perovskite rubidium trifluoromanganate (No. 221), on the r2SCAN+U structure by HSE06 (remark: on the structure from r²SCAN+U, of the electrons alone, at long wavelengths) → index of refraction 1.50, birefringence 0.000; vs experiment: refractive index = 1.483 (powder, at 589 nm, grain immersion)
chalcopyrite zinc tin diphosphide by PBE+D3 (remark: of the electrons alone, at long wavelengths) → index of refraction 3.48, birefringence 0.00187
Ca2AlTaO6 (P21/c) by LDA (remark: of the electrons alone, at long wavelengths) → index of refraction 2.09, birefringence 0.0195
TbPO4 (I41/amd) by r²SCAN (remark: of the electrons alone, at long wavelengths) → index of refraction 1.77, birefringence 0.101; vs experiment: refractive index = 1.677 (at 589 nm, in the basal plane)
calcite-type iron(II) carbonate by PBE+D3 (remark: D3 may have made this false; of the electrons alone, at long wavelengths) → index of refraction 2.94, birefringence 0.0387; vs experiment: refractive index = 1.79 (siderite, at 589 nm, mean of principal indices), size of the birefringence = 0.239 (siderite, at 589 nm)
dimagnesium silicide (No. 225), on the r2SCAN structure by r2SCAN with independent particles and HSE06's gap, at long wavelengths → index of refraction 3.63, birefringence 0.000; vs experiment: refractive index = 3.65
γ-CuBr (F-43m) by revPBE (remark: of the electrons alone, at long wavelengths) → index of refraction 2.43, birefringence 0.000; vs experiment: refractive index = 2.116 (cubic, at 589 nm)
fergusonite LaNbO4 (C2/c) by HSEsol (remark: of the electrons alone, at long wavelengths) → index of refraction 2.07, birefringence 0.100; vs experiment: refractive index = 2.087 (at 589 nm, least principal value)